At the HSE06@PBE level, 2H-MoTe2 in P63/mmc, hexagonal shows a calculated lowest direct bandgap of 1.460 eV. Measurements on MoTe2 (P63/mmc) find a smallest direct gap of 1.06 eV (roughly, as the A exciton's energy, at an unstated temperature, by spectroscopic ellipsometry, on exfoliated multilayer flakes).
According to GGA-PBEsol, Sn4SiGe3 in P3m1 (+3% biaxial strain in the (0001) plane) has a DOS within ~0.2 eV of EF of 0.105 states/eV per atom, a strain-induced change in total energy of 15.58 meV per atom and an average of the two in-plane principal stresses (tension taken as positive) of 2.990 GPa.
At the PET-MAD-S 1.6 (machine-learned potential) level, Cs2GeCl6 in Fm-3m, cubic ((001) biaxial strain, ε = -0.75%) (remark: without LO-TO splitting) shows a top zone-centre optical mode of 296 1/cm.
At the GGA-PBE level, MoP in P-6m2 (+2% biaxial strain in the (10-10) plane) (remark: without LO-TO splitting) shows a top zone-centre optical mode of 381 1/cm. In experiments on unstrained MoP (P-6m2), the highest zone-centre phonon is 409 cm⁻¹ (single crystal, Raman at room temperature).
At the r2SCAN meta-GGA level, RbBiO2 in R-3m shows a ρ_calc of 7.293 g/cc, an average nearest-neighbor distance of 2.555 angstrom, a lattice parameter a of 3.625 angstrom, a unit-cell edge length c of 19.59 angstrom and an average nearest-neighbor distance at the 6-coordinate Rb site of 2.904 angstrom.
At the GGA-PBEsol level, Si3CGe2 in Imm2 shows a maximum first-shell bond length around carbon of 2.045 angstrom.
According to GGA-PBE, RhRu2 in P-3m1, trigonal has a ρ_calc of 12.13 g/cc, an average nearest-neighbor distance of 2.657 angstrom, a lattice parameter a of 2.699 angstrom, a unit-cell edge length c of 6.622 angstrom and an average nearest-neighbor distance at the 12-coordinate Ru site of 2.692 angstrom.
At the r2SCAN meta-GGA level, HfSnO4 in P-4m2, tetragonal (remark: doubtful: it includes the strain energy of another functional's geometry) shows a formation energy per atom of -2.8 eV/atom.
According to GGA-PBE, Sc2InAlN4 in Cm, monoclinic has a mean atomic volume of 11 A^3/atom.
According to GGA-PBE, KAgCl2 in P-3m1, trigonal (remark: doubtful: it includes the strain energy of another functional's geometry) has a formation energy per atom of -1.2 eV/atom.
At the r2SCAN meta-GGA level, double perovskite Ca2TiSiO6 ((001) biaxial strain, ε = +1.5%) shows an effective mass of electrons of 1.15 m0.
At the WC level, SnMoS4 in Imma, orthorhombic (under 1.5 GPa) shows a mean atomic volume of 21 A^3/atom.
At the GGA-PBEsol level, PbFe2SnO6 in R3, rhombohedral (uniaxially strained by -2.4% along [0001]) shows a max. atomic spin moment ms of 3.653 Bohr magnetons, a strain-induced change in total energy of 3.318 meV per atom and an applied uniaxial stress (σ > 0 for tension) of -3.476 GPa.
According to AM05, Au4InAg in R3, rhombohedral has a calculated band gap of 0.0 eV.
According to PBE+D3(BJ), Ga2SeS in P-3m1 has a lattice parameter a of 3.680 angstrom, a unit-cell edge length c of 15.66 angstrom, a ρ_calc of 4.529 g/cc and an average nearest-neighbor distance of 2.408 angstrom.
At the GGA-PBE level, La2LuAlO6 in P-6m2, hexagonal shows an effective mass of electrons of 0.43 m0.
According to GGA-PBEsol, MnCoNi in P3m1, trigonal ((0001) biaxial strain, ε = -1.5%) has a lattice parameter a of 2.394 angstrom, a unit-cell edge length c of 6.018 angstrom, a ρ_calc of 9.595 g/cc, an average nearest-neighbor distance of 2.376 angstrom, a d_min(Co–first shell) of 2.367 angstrom and a maximum first-shell bond length around cobalt of 2.480 angstrom.
According to AM05, Hf5Ge3 in P63/mcm, hexagonal (-1.5% biaxial strain in (10-10), no Poisson relaxation) has a DOS within ~0.4 eV of EF of 0.472 states/eV per atom.
According to r2SCAN meta-GGA, Rh (under 15 GPa) has a DOS within ~0.2 eV of EF of 1.165 states/eV per atom, an average vF of 6.737 10⁵ m/s and a melting temperature of 2570 K. Experiment gives Rh (ccp, Fm-3m) at ambient pressure a melting point of 1960 °C.
According to DFT-LDA, ordered Ga0.25Al0.75N in Cc, monoclinic has a mh* (harmonic average over directions) of 0.597 m0.
According to PBE+U, BaEu3I8 in I4/mmm, tetragonal has a mean atomic volume of 44 A^3/atom.
At the SevenNet-0 (machine-learned potential) level, ZrSiC2 in P3m1, trigonal shows a mean atomic volume of 13 A^3/atom.
At the r2SCAN meta-GGA level, a two-dimensional structure of GeS (in-plane εxx = εyy = +2.4%) shows an average nearest-neighbor distance of 2.407 angstrom, a thickness between the outermost atoms of 2.587 angstrom, a d_min(S–first shell) of 2.407 angstrom and a maximum first-shell bond length around sulfur of 2.430 angstrom.
At the GGA-PBEsol level, cubic diamond (C) ((111) biaxial strain, ε = +1%) (remark: without LO-TO splitting) shows a top zone-centre optical mode of 1301 1/cm. Measurements on unstrained C (diamond, Fd-3m) find a highest zone-centre phonon of 1332 cm⁻¹ (single crystal, Raman).
At the DFT-LDA level, Pb2TiSnO6 in P4mm, tetragonal shows a mean atomic volume of 13 A^3/atom.
According to PET-MAD-S 1.6 (machine-learned potential), B8N7P in Cm, monoclinic has a bulk modulus B0 of 327 GPa.
At the GW (G0W0 from PBE) level, tetragonal BiOCl (under 8 GPa) (remark: doubtful: the result may have an error that comes from the set-up or the analysis) shows a calculated band gap of 2.6 eV. When BiOCl (P4/nmm) is measured, the band gap is 3.21 eV (undoped).
At the r2SCAN meta-GGA level, a two-dimensional structure of ordered WS0.5Se1.5 (in-plane uniaxial ε = -0.8%, ⊥ shortest lattice translation) shows an in-plane strain perpendicular to the loading direction of 0.173 %.
According to SevenNet-l3i5 (machine-learned potential), Cu4BiAs3S4 in Pm, monoclinic has a lowest zone-center optical phonon frequency (negative if imaginary) of 27.91 1/cm.
According to GGA-PBEsol, HfSnP2Br2 in Pm, monoclinic has a DOS within ~0.2 eV of EF of 0.314 states/eV per atom.
According to PBE+D3(BJ), Pt3Se4Te2 in P-3m1, trigonal has a lattice parameter a of 3.875 angstrom, a unit-cell edge length c of 14.69 angstrom, a ρ_calc of 10.05 g/cc, an average nearest-neighbor distance of 2.582 angstrom, a d_min(Pt–first shell) of 2.550 angstrom and a maximum first-shell bond length around platinum of 2.637 angstrom.
At the PET-OMat-S (machine-learned potential) level, a two-dimensional structure of GeSe (in-plane εxx = εyy = -1.5%) (remark: doubtful: it relaxed to a cell whose proportions differ from the given one's by over 8%; without LO-TO splitting) shows a top zone-centre optical mode of 228 1/cm.